Within DFT (PBEsol), Ge<sub>4</sub>SSe<sub>2</sub>Te [Pmm2, no. 25] is found to have a density of electronic states g(E) within roughly 0.2 eV on either side of the Fermi level of 0.018 states/eV per atom.

A two-dimensional crystal of tin(IV) selenide (SnSe<sub>2</sub>) was studied in hybrid DFT (HSE06), where its theoretical minimum vertical band gap equals 1.876 eV.

When unstrained ZrSe3 (ZrSe3 type, P21/m) is measured, the optical gap is 1.25 eV. Within GFN1-xTB (tight binding), zirconium triselenide (ZrSe<sub>3</sub>) [P2<sub>1</sub>/m, no. 11] (-1% [010] uniaxial strain) (remark: doubtful: the gap is so narrow that the bands may be crossed or inverted) is found to have a theoretical bandgap energy of 0.0 eV.

Measurements on MnS (α, Fm-3m) find an ordered moment of 5 μB (for Mn, low temperature, neutron diffraction). manganese(II) sulfide (MnS) [P6<sub>3</sub>/mmc, no. 194] was studied in DFT (PBE), where its largest atomic spin magnetic moment equals 3.935 μB.

Li<sub>2</sub>Sn<sub>2</sub>O<sub>5</sub> [Ccc2, no. 37] (uniaxially strained by +1.5% along [010], zero transverse strain) was studied in HSE06@PBE, where its theoretical bandgap energy equals 3.5 eV.

Within DFT (PBEsol), In<sub>3</sub>P<sub>2</sub>As [Cc, no. 9] (uniaxially strained by +1% along [001], zero transverse strain) is found to have an energy difference ΔE with respect to the unstrained lattice of 0.768 meV atom⁻¹ and a uniaxial stress (+ tensile, − compressive) of 1.084 GPa.

Within PBE+D3(BJ), WMoS2Se2 [Cm] (+0.75% biaxial strain in the (100) plane) is found to have a hole conductivity effective mass (directional harmonic mean) of 0.725 m0, an energy difference ΔE with respect to the unstrained lattice of 1.524 meV atom⁻¹ and a mean in-plane normal stress in the tension-positive convention of 1.854 GPa.

Within DFT (PBE), TiTaCN [P3m1, no. 156] is found to have a theoretical bandgap energy of 0.0 eV.

Within HSEsol, calcite-type aluminum orthoborate is found to have a theoretical bandgap energy of 7.8 eV.

Within DFT (r2SCAN), SnGeSi<sub>4</sub> [P3m1, no. 156] (+1.5% [1-100] uniaxial strain) is found to have an energy difference ΔE with respect to the unstrained lattice of 2.204 meV atom⁻¹ and a uniaxial stress (+ tensile, − compressive) of 2.060 GPa.

Within PBEsol+D3, In<sub>2</sub>Ga<sub>2</sub>SSe<sub>3</sub> [P3m1, no. 156] is found to have a heat of formation of -0.6 eV/atom.

TaWN [P3m1] was studied in DFT (PBE), where its product of resistivity and electron mean free path in the ab plane equals 7.150 10⁻¹⁶ Ω m² and its c-axis resistivity scaling figure of merit (ρ<sub>0λ</sub>) equals 5.676 10⁻¹⁶ Ω m².

Hf$_{2}$SrBaO$_{6}$ [P4/mmm, #123] ((110) in-plane biaxial strain of +0.8%) was studied in DFT (PBEsol), where its CBM effective mass equals 0.47 m0.

TlAlSSe [R3m, no. 160] ((0001) biaxial strain, ε = +1.5%) was studied in DFT (r2SCAN), where its mean atomic volume equals 23 Å³/atom.

Measurements on AlFeO3 (Pna21) find a volume of 9.82 Å³/atom (30 K, diffraction). Within DFT-LDA, AlFeO3 [R3c] (remark: not the ground state) is found to have a mean atomic volume of 9 Å³/atom.

half-Heusler NbCoSb ((001) biaxial strain, ε = +0.8%) was studied in DFT (r2SCAN) (remark: without LO-TO splitting), where its highest-frequency Γ mode without LO–TO splitting equals 222 cm^-1.

InAlSb<sub>2</sub> [P-4m2, no. 115] ((110) biaxial strain, ε = -1%) was studied in DFT (PBE), where its CBM effective mass equals 0.04 m0.

Mg<sub>5</sub>In [P-62m, no. 189] (-0.75% [0001] uniaxial strain) was studied in DFT (PBE), where its energy difference ΔE with respect to the unstrained lattice equals 0.013 meV atom⁻¹ and its uniaxial stress (+ tensile, − compressive) equals -0.296 GPa.

Within DFT (PBEsol), AgPt [P-6m2, no. 187] is found to have a product of resistivity and electron mean free path in the ab plane of 7.244 10⁻¹⁶ Ω m² and a c-axis resistivity scaling figure of merit (ρ<sub>0λ</sub>) of 12.85 10⁻¹⁶ Ω m².

Within PET-OMat-S (machine-learned potential), LiLaPbP<sub>2</sub> [Pmmm, no. 47] is found to have a Voigt–Reuss–Hill shear modulus of 18.19 GPa and a Hill-averaged Young's modulus of 49.32 GPa.

CoNiSi<sub>2</sub> [Pmm2, no. 25] was studied in PET-OMat-S (machine-learned potential), where its mean atomic volume equals 11 Å³/atom.

Within HSE06+D3(BJ), PbZn<sub>5</sub>S<sub>6</sub> [P3m1, no. 156] is found to have a theoretical minimum vertical band gap of 1.845 eV.

Within DFT (PBE), LaYAl<sub>2</sub>O<sub>6</sub> [R32, no. 155] (-1% [0001] uniaxial strain) is found to have a strain averaged over the two transverse directions of 0.181 %.

ScAlSi<sub>2</sub>O<sub>7</sub> [C2, no. 5] ((100) biaxial strain, ε = +0.75%) was studied in DFT (PBE), where its cell parameter a equals 6.310 angstrom, its cell length b equals 8.288 angstrom, its lattice constant c equals 4.669 angstrom, its mass density equals 3.344 g/cm^3, its mean nearest-neighbor separation equals 1.710 angstrom and its shortest center-to-vertex distance in the Al coordination polyhedron equals 1.925 angstrom.

Ta<sub>2</sub>CoNiSi<sub>2</sub> [R3m, no. 160] was studied in DFT (PBEsol), where its density of electronic states g(E) within roughly 0.2 eV on either side of the Fermi level equals 0.508 states/eV per atom.

Within PET-MAD-S 1.6 (machine-learned potential), BeGeCTe [I212121] (remark: without LO-TO splitting) is found to have a highest-frequency Γ mode without LO–TO splitting of 610 cm^-1.

Sn<sub>3</sub>Ge<sub>3</sub>N<sub>8</sub> [P-6, no. 174] was studied in DFT (PBE), where its mean atomic volume equals 15 Å³/atom.

Within DFT (PBEsol), HZO (HfZrO<sub>4</sub>) [P-4m2, no. 115] ((001) biaxial strain, ε = -1%) is found to have an energy difference ΔE with respect to the unstrained lattice of 4.397 meV atom⁻¹ and a mean in-plane normal stress in the tension-positive convention of -6.111 GPa.

boron nitride (BN) [P-6m2, no. 187] (uniaxially strained by +1% along [11-20], zero transverse strain) was studied in DFT-LDA, where its softest optical mode frequency at q = 0 (negative if unstable) equals 58.12 cm^-1.

Within DFT-LDA, SnGeSe<sub>2</sub> [Pm, no. 6] (remark: without LO-TO splitting) is found to have a highest-frequency Γ mode without LO–TO splitting of 142 cm^-1.

Experimentally, unstrained MgO (Fm-3m) has a band gap of 7.8 eV. periclase (magnesia) ((111) biaxial strain, ε = -1.2%) was studied in HSE06@PBE, where its theoretical bandgap energy equals 6.4 eV.

SnS<sub>2</sub>O<sub>6</sub> [Pa-3, no. 205] was studied in DFT (PBE), where its theoretical minimum vertical band gap equals 1.953 eV.